According to PBEsol, MgAlBr$_{6}$ [Fm-3m] has an electronic density of states near the Fermi level (within about 0.2 eV) of 0.721 states/eV per atom.
According to vdW-DF-cx, ordered In$_{0.25}$Ga$_{0.75}$Ni [R-3m] has an electronic density of states near the Fermi level (within about 0.2 eV) of 0.449 states/eV per atom.
According to PBEsol, Ru$_{2}$PtGa$_{3}$ [P4/mmm] has an electronic density of states near the Fermi level (within about 0.2 eV) of 0.496 states/eV per atom.
According to HSE06, ordered Al$_{0.5}$Ga$_{0.5}$Te [P4/nmm] (-1.5% biaxial strain in the (001) plane) (remark: doubtful: the k-mesh, or the interpolation on it, may be too coarse) has an electronic density of states near the Fermi level (within about 0.2 eV) of 0.384 states/eV per atom.
According to MS2, Cu (copper) (+3% uniaxial strain along [001]) has an electronic density of states near the Fermi level (within about 0.2 eV) of 0.300 states/eV per atom and an average Fermi velocity of 10.88 10⁵ m/s.
According to r2SCAN, Hf$_{3}$Fe$_{4}$Ga [R-3m] has an electronic density of states near the Fermi level (within about 0.2 eV) of 0.753 states/eV per atom.
According to r2SCAN, CaPdAl2Ge [I4mm] has an electronic density of states near the Fermi level (within about 0.2 eV) of 0.228 states/eV per atom.
At the r2SCAN+D3(BJ) level, H$_{2}$Hg$_{2}$O$_{3}$ [P-3m1] shows an electronic density of states near the Fermi level (within about 0.2 eV) of 0.213 states/eV per atom.
At the PBEsol level, A15 V$_{3}$Ge shows an electronic density of states near the Fermi level (within about 0.2 eV) of 1.556 states/eV per atom.
According to LDA, Ti$_{3}$AuIn$_{2}$ [P4/mmm] (on the lattice of Sc3AuIn2) has an electronic density of states near the Fermi level (within about 0.2 eV) of 1.454 states/eV per atom and a largest local spin magnetic moment μ$_{spin}$ of 0.000 μ_B.
According to SCAN, AgMnS$_{2}$ [R3m] (on the lattice of AgMnSe2) has an electronic density of states near the Fermi level (within about 0.2 eV) of 0.409 states/eV per atom, an average Fermi velocity of 2.920 10⁵ m/s, a spin polarization near E$_{F}$ of 100 % and a largest local spin magnetic moment μ$_{spin}$ of 3.923 μ_B.
According to HSE06, MoFeIr2 [P4/mmm] has an electronic density of states near the Fermi level (within about 0.2 eV) of 0.418 states/eV per atom and an average Fermi velocity of 5.073 10⁵ m/s.
At the LDA level, Ti$_{2}$MoSe$_{2}$Te$_{4}$ [P3m1] shows an electronic density of states near the Fermi level (within about 0.2 eV) of 0.549 states/eV per atom.
Experimentally, FePt (P4/mmm) has an ordered moment of 2.8 μB (for Fe). At the LDA (VWN) level, FePt (iron platinum) [R-3m] shows an electronic density of states near the Fermi level (within about 0.2 eV) of 0.791 states/eV per atom, an average Fermi velocity of 4.350 10⁵ m/s, a spin polarization near E$_{F}$ of -43.18 % and a largest local spin magnetic moment μ$_{spin}$ of 2.785 μ_B.
According to MS-PBEl, MoPt$_{2}$ [Immm] has an electronic density of states near the Fermi level (within about 0.2 eV) of 0.576 states/eV per atom and an average Fermi velocity of 5.648 10⁵ m/s.
At the HISS level, PtNiAg$_{2}$Al$_{6}$ [Amm2] shows an electronic density of states near the Fermi level (within about 0.2 eV) of 0.174 states/eV per atom.
At the r2SCAN+SOC level, Ag$_{2}$Se$_{3}$ [Immm] shows an electronic density of states near the Fermi level (within about 0.2 eV) of 0.321 states/eV per atom.
According to LAK, Mo$_{3}$Ru$_{2}$ [R-3m] has an electronic density of states near the Fermi level (within about 0.2 eV) of 0.746 states/eV per atom.
According to r2SCAN, Hf2NiRh [P4/mmm] has an electronic density of states near the Fermi level (within about 0.2 eV) of 0.885 states/eV per atom, a C11 of 182.3 GPa, a C12 of 182.1 GPa, a C13 of 160.3 GPa, a C33 of 222.5 GPa and a C44 of 50.25 GPa.
At the LDA level, FeCoPd$_{6}$ [P4/mmm] (at 5 GPa) shows an electronic density of states near the Fermi level (within about 0.2 eV) of 1.413 states/eV per atom, a spin polarization near E$_{F}$ of -59.06 % and a largest local spin magnetic moment μ$_{spin}$ of 3.110 μ_B.
At the PBEsol level, Zr$_{3}$TaC$_{4}$ [Pm-3m] shows an electronic density of states near the Fermi level (within about 0.2 eV) of 0.205 states/eV per atom, a Voigt–Reuss–Hill shear modulus of 190.9 GPa, an E$_{VRH}$ of 461.1 GPa, a C11 of 554.8 GPa, a C12 of 116.6 GPa and a C44 of 174.2 GPa.
According to LDA, Ta$_{2}$Ti$_{2}$BiSb [I4mm] has an electronic density of states near the Fermi level (within about 0.2 eV) of 0.623 states/eV per atom.
According to PBEsol, Ni$_{7}$Sb [Fm-3m] has an electronic density of states near the Fermi level (within about 0.2 eV) of 1.391 states/eV per atom, a spin polarization near E$_{F}$ of -52.46 %, a Voigt–Reuss–Hill shear modulus of 78.00 GPa, an E$_{VRH}$ of 207.9 GPa, a C11 of 269.1 GPa and a C12 of 176.4 GPa.
According to PBEsol+D3(BJ), Al$_{8}$Ge [I4/mmm] has an electronic density of states near the Fermi level (within about 0.2 eV) of 0.395 states/eV per atom.
According to r2SCAN, Hf$_{2}$Ir$_{2}$Co$_{2}$InGa [P-4m2] has an electronic density of states near the Fermi level (within about 0.2 eV) of 0.289 states/eV per atom, a spin polarization near E$_{F}$ of 81.88 % and a largest local spin magnetic moment μ$_{spin}$ of 1.326 μ_B.
According to AM05, PdPt4Ni3 [I4/mmm] has an electronic density of states near the Fermi level (within about 0.2 eV) of 1.576 states/eV per atom, a spin polarization near E$_{F}$ of -36.38 % and a largest local spin magnetic moment μ$_{spin}$ of 0.753 μ_B.
According to r2SCAN, V$_{5}$Ta [P-62m] has an electronic density of states near the Fermi level (within about 0.2 eV) of 1.548 states/eV per atom.
At the r2SCAN level, Ta$_{5}$Cr$_{2}$ [C2/m] shows an electronic density of states near the Fermi level (within about 0.2 eV) of 0.917 states/eV per atom, a Voigt–Reuss–Hill shear modulus of 63.79 GPa, an E$_{VRH}$ of 174.1 GPa, a Poisson's ratio from the Hill-averaged bulk and shear moduli of 0.365, a longitudinal sound velocity v$_{l}$ (polycrystalline) of 4.503 km/s and a S-wave velocity of the polycrystalline material of 2.077 km/s.
As measured, unstrained CaMn2P2 (P-3m1) has an ordered moment of 4.2 μB (single crystal, for Mn, 6 K, single-crystal neutron diffraction). At the PBEsol level, CaMn$_{2}$P$_{2}$ [I4/mmm] (-0.5% biaxial strain in the (001) plane) shows an electronic density of states near the Fermi level (within about 0.2 eV) of 0.708 states/eV per atom, a spin polarization near E$_{F}$ of -38.69 %, a largest local spin magnetic moment μ$_{spin}$ of 1.094 μ_B, a magnetocrystalline anisotropy energy (positive for an easy axis) of 0.054 meV atom⁻¹, a magnetocrystalline anisotropy constant K (K > 0 for an easy axis) of 0.602 MJ/m³ and a μ$_{orb}$ of the most magnetic element of 0.011 μ_B.
At the r2SCAN level, Fe5In [Cmmm] shows an electronic density of states near the Fermi level (within about 0.2 eV) of 0.555 states/eV per atom, a spin polarization near E$_{F}$ of -39.50 % and a largest local spin magnetic moment μ$_{spin}$ of 2.794 μ_B.
According to mBEEF, CsTaF$_{3}$ [P6$_{3}$/mmc] (remark: doubtful: differences from other cells or methods may come from unequal k-meshes, smearings or other settings) has an electronic density of states near the Fermi level (within about 0.2 eV) of 0.058 states/eV per atom.
At the PBEsol level, PtAu$_{2}$AgIn$_{2}$ [R3m] shows an electronic density of states near the Fermi level (within about 0.2 eV) of 0.394 states/eV per atom.